DFT results

GGA-PBEsol gives the (100) face of MgSr2B2S6 [C2/m, no. 12] (9.7 Å thick film) a CBM depth below vacuum of 2.85 eV. GGA-PBEsol gives a neutral Si vacancy (V_Si) (site 2 of 3) in ordered PtGe0.25Si0.75 [Pmc21, no. 26] (supercell of 32 atoms) an average outward movement of the atoms coordinating the defect site of 0.003 angstrom and a maximum host-atom displacement Δr_max of 0.119 angstrom. GGA-PBEsol predicts that the (010) face of Sb2SeTe2 [C2/m, no. 12] (8.4 Å thick film) has a mean nearest-neighbour (NN) spacing of 2.716 angstrom, a vertical distance between the film's topmost and bottommost nuclei of 6.425 angstrom and a min. internuclear distance of 2.590 angstrom. LDA gives an isolated sheet of 2H-WSSe (1L) (remark: doubtful) an ionization energy of 5.33 eV. GGA-PBEsol predicts that L10 FeNi has a net spin moment of 1.64 μB per atom. When Fe0.5Ni0.5 (alloy, Fm-3m) is measured, the saturation moment per atom is 1.69 μB (experimental value quoted from Swartzendruber et al.). r²SCAN gives cubic BaCl2 [Fm-3m] an a-axis lattice constant of 7.334 angstrom. In the lab, it shows a = 7.34 Å (fluorite). GGA-PBEsol predicts that ordered Cs0.5Rb1.5Se3 [Cm, no. 8] has a volume per atom of 33.1 Å3/atom. PBE+D3(BJ) predicts that an isolated sheet of SnHfS4 [C2/m, no. 12] (2-layer stack) has an ionization energy of 6.51 eV. r2SCAN+rVV10 gives a neutral Cu interstitial (Cu_i) in ordered Sn0.5Ge0.5O [P4/nmm, no. 129] (supercell of 32 atoms) a computed max. energy gap near E_F of 0.568 eV and a computed gap between the highest occupied and lowest unoccupied levels of 0.000 eV. GFN1-xTB (tight binding) gives Si4GeC2Sn [P3m1, no. 156] a volume per atom of 17.3 Å3/atom. GGA-PBEsol predicts that a neutral Zn vacancy (V_Zn) in ZnMgGe2O6 [R3, no. 146] (40-atom supercell, referenced to the pure elements) has an energy of formation of 6.04 eV. revPBE predicts that Li4As3PSe8 [Cm, no. 8] (remark: doubtful: it includes the strain energy of another functional's geometry) has a formation energy from the elements of -0.47 eV/atom. rev-vdW-DF2 predicts that a sheet of CoNiBr4 [C2/m] (1 layer) (remark: doubtful: the gap is so narrow that the bands may be crossed or inverted) has a computed E_g of 0.02 eV. GGA-PBEsol predicts that the (010) surface of Hg6SeTe5 [Cm] (20.5 Å film) has a work function Φ of 4.85 eV. rev-vdW-DF2 predicts that a neutral Te vacancy (V_Te) (site 7 of 7) in ScGeBi3Te7 [P3m1, no. 156] (36-atom supercell, referenced to the pure elements) (remark: doubtful) has an energy of formation of 3.24 eV. LDA gives an isolated sheet of niobium diselenide (NbSe2) [P63/mmc, no. 194] (1L) a DOS within ~0.2 eV of E_F of 0.893 states/eV per atom. LDA (VWN)+SOC predicts that the (110) face of body-centered tetragonal indium (13.5 Å thick film) has a DOS within ~0.2 eV of E_F of 0.515 states/eV per atom. LDA predicts that GeSb2Se2Te2 [R3m] has a conduction-band effective mass of 0.13 mₑ. GGA-PBEsol gives a neutral Co vacancy (site 1 of 2) in LiCo3O6 [C2/m] (30-atom cell) a net μ_spin per cell of 8.999 μ_B and a max. atomic spin moment m_s of 0.833 μ_B. GGA-PBE gives a Pb-on-Cu substitution (Pb_Cu) (6-fold site) in Cu2AgNaBa2O4 [P-1, no. 2] (site fraction 1/6) a ΔE_sub of 1.13 eV. GGA-PBEsol gives B substituting for Si in HfSiO4 [F-43m] (1 in 4) a net μ_spin per cell of 1 μ_B and a max. atomic spin moment m_s of 0.123 μ_B. r2SCAN+rVV10 predicts that the (11-20) face of GaScY2N4 [R3m, no. 160] (6.6 Å thick film) has a CBM depth below vacuum of 1.97 eV. GGA-PBEsol predicts that an O-on-N substitution (O_N) (next to 6 Zr) in ordered Hf0.25Zr0.75N [Pm-3m, no. 221] (site fraction 1/32) (remark: doubtful) has a ΔE_sub of -1.55 eV. r²SCAN predicts that a neutral V vacancy in VNbC2 [P-6m2] (36-atom cell) has a DOS within ~0.4 eV of E_F of 0.587 states/eV per atom.